DFT results

Compound & Symmetry & System & Theory & Calculated smallest direct gap [eV] & experiment \\
\hline
Cs$_2$Tl$_3$Cl$_5$ (100) & C2/m & 20.0 Å slab & HSE06 hybrid DFT & 3.866 & - \\
ordered HgSe$_{0.5}$Te$_{0.5}$ (110) & I$\bar{4}$2d & 6.7 Å slab & GW (G0W0 from PBEsol) & 1.596 & - \\
Mg2CdO3 & Cc & (010) surface, 15.1 Å film & DFT (PBEsol) & 1.759 & - \\
ZrO2 & C2/m & (010) surface, 7.4 Å film & HSE06 hybrid DFT & 5.118 & bulk ZrO2 (monoclinic, P21/c): smallest direct gap 5.3 eV (electron energy loss spectroscopy) \\
Pb$_3$SnS$_2$Se$_2$ (110) & P4/mmm & 14.9 Å slab & DFT-LDA & 0.333 & - \\
AgGaOS & P21/c & (001) surface, 11.6 Å film & DFT-LDA & 1.563 & - \\
BaSrMgAs$_2$ (100) & Cmc2$_1$ & 9.0 Å slab & HLE16 & 1.345 & - \\
Ag2Sn3Se8 & C2/m & (110) surface, 13.0 Å film & r²SCAN+rVV10 & 0.920 & - \\